Calculated properties

When Ca3FeNb2O9 (#164) is calculated with DFT (r2SCAN), the E_f is -2.9 eV per atom.
When Pd6AgAl2 (#69) is calculated with DFT (r2SCAN) (remark: doubtful: it includes the strain energy of another functional's geometry), the E_f is -0.5 eV per atom.
When ScHf2VC4 (#10) is calculated with BEEF-vdW, the E_f is -0.7 eV per atom.
We ran DFT (r2SCAN) on Cu2Mo2O7 (#2) and found that its E_f is -1.6 eV per atom.
When La4SnPbGe4 (#83) is calculated with DFT (r2SCAN), the E_f is -0.9 eV per atom.
We ran LAK on Ba2Ag2ZrSe4S (Cm) (remark: doubtful: it includes the strain energy of another functional's geometry) and found that its E_f is -1.5 eV per atom.
We ran hybrid DFT (HSE06) on Lu3CP (#63) and found that its E_f is -0.9 eV per atom.
We ran DFT (r2SCAN) on MgCoPt2B (#123) and found that its E_f is -0.4 eV per atom.
We ran DFT (r2SCAN) on B4N3P (#38) and found that its E_f is -0.6 eV per atom.
We ran DFT (PBEsol) on Ga5Al3N4Sb4 (#160) and found that its E_f is -0.3 eV per atom.
When Pd2AgSn6 (C2/m) is calculated with DFT (LDA) (remark: doubtful: it includes the strain energy of another functional's geometry), the E_f is -0.2 eV per atom.
We ran DFT (PBEsol) on Ca3Cu2O5 (#71) and found that its E_f is -2.1 eV per atom.
When beta-Y2Si2O7 (C2/m) is calculated with DFT (PBEsol), the E_f is -3.3 eV per atom.
When Hf2TiN (Cmmm) is calculated with DFT (r2SCAN), the E_f is -0.9 eV per atom.
When Ti2Cu2WRu3 (#99) is calculated with rev-vdW-DF2 (remark: doubtful: it includes the strain energy of another functional's geometry), the E_f is -0.1 eV per atom.
When IrGe (#216) is calculated with RPA@r2SCAN, the E_f is 0.3 eV per atom. Measurements on IrGe (Pnma) find a formation enthalpy of -66.21 kJ/mol (direct synthesis calorimetry).
When Ir4Fe (R-3m) is calculated with MACE-MPA-0 (machine-learned potential), the E_f is 0.0 eV per atom.
We ran SevenNet-0 (machine-learned potential) on Ga6As3Sb2Bi (#12) and found that its E_f is 0.0 eV per atom.
We ran rSCAN on MgAu2GeSe4 (#121) (remark: doubtful: it includes the strain energy of another functional's geometry) and found that its E_f is -0.4 eV per atom.
We ran r2SCAN+rVV10 on NbSn2Te6 (#12) (remark: doubtful: it includes the strain energy of another functional's geometry) and found that its E_f is -0.2 eV per atom.
When Cd5Zn2Te7 (#160) is calculated with DFT (LDA) (remark: doubtful: it includes the strain energy of another functional's geometry), the E_f is -0.3 eV per atom.
We ran PET-OMat-S (machine-learned potential) on Mg4Sn4Te3SSe4 (P1) and found that its E_f is -0.7 eV per atom.
We ran DFT (r2SCAN) on CoRh6Ni (#139) (remark: doubtful) and found that its E_f is 0.0 eV per atom.
When Cs5AuAsP (#166) (R-3m order with 100% unlike pairs) is calculated with DFT (r2SCAN), the E_f is -0.5 eV per atom.